Calculated properties

Crystal & Symmetry & measured & Method & Remark & Formation energy [eV/atom] \\
\hline
MgLa2GeO6 & C2/m & - & MACE-MPA-0 (machine-learned potential) & - & -3.0 \\
TiVMoRu & F-43m & - & optB88-vdW & - & -0.4 \\
TaNbRh4Al6 & I4/mmm & - & rev-vdW-DF2 & - & -0.8 \\
BeGeAs$_2$ & I-42d & - & PET-OMAD-S (machine-learned potential) & - & -0.2 \\
B$_2$Al$_2$PAs$_3$ & Cm & - & LAK & doubtful: it includes the strain energy of another functional's geometry & -0.2 \\
Cu$_3$Pt & Pm-3m & formation enthalpy -43.19 kJ/mol (powder, direct synthesis calorimetry) & PET-MAD-S 1.6 (machine-learned potential) & - & -0.2 \\
HfZrTiTeS$_5$ & P1 & - & optB88-vdW & doubtful: it includes the strain energy of another functional's geometry & -1.5 \\
BaSr$_3$O$_4$ & P6$_3$/mmc & - & r2SCAN meta-GGA & - & -2.9 \\
CuPb$_2$P$_3$ & Imm2 & - & PET-OMAD-S (machine-learned potential) & - & 0.2 \\
BaCaMg$_4$Sb$_2$Bi$_2$ & Cm & - & r2SCAN meta-GGA & - & -0.8 \\
Nb$_3$TiC$_2$Sn$_2$ & P3m1 & - & optB88-vdW & doubtful: it includes the strain energy of another functional's geometry & -0.6 \\
Ag$_2$InGaTeSe$_3$ & P1 & - & GGA-PBEsol & - & -0.3 \\
B$_2$PAs & P-4m2 & - & MACE-MPA-0 (machine-learned potential) & - & -0.2 \\
Rb$_2$CsTcO$_4$ & I-4 & - & MACE-MPA-0 (machine-learned potential) & - & -1.6 \\
LiInSe2 & R-3m & - & PBEsol+D3 & - & -0.9 \\
Mn2Al & I4/mcm & - & GGA-PBEsol & not the ground state; doubtful & 0.2 \\
Sr$_2$VWO$_6$ & Fm-3m & - & GGA-PBEsol & not the ground state & -2.7 \\
In$_4$N$_3$As & Pmm2 & - & TPSS & doubtful: it includes the strain energy of another functional's geometry & 0.1 \\
PtHgF6 & R-3 & - & r²SCAN+rVV10 & - & -1.6 \\
Sn3Si5 & R3m & - & LAK & doubtful: it includes the strain energy of another functional's geometry & 0.3 \\
Mg$_3$HgZn$_2$Te$_6$ & P3m1 & - & DFT-LDA & - & -0.5 \\
KNaMg2Si4O10F2 & C2/m & - & GGA-PBEsol & - & -2.9 \\
TaMo$_2$VSi$_4$ & Pmm2 & - & AM05 & doubtful: it includes the strain energy of another functional's geometry & -0.3 \\
AgAuBr$_2$Cl$_2$ & P-1 & - & r²SCAN+D3(BJ)-ATM+SOC & - & -0.5 \\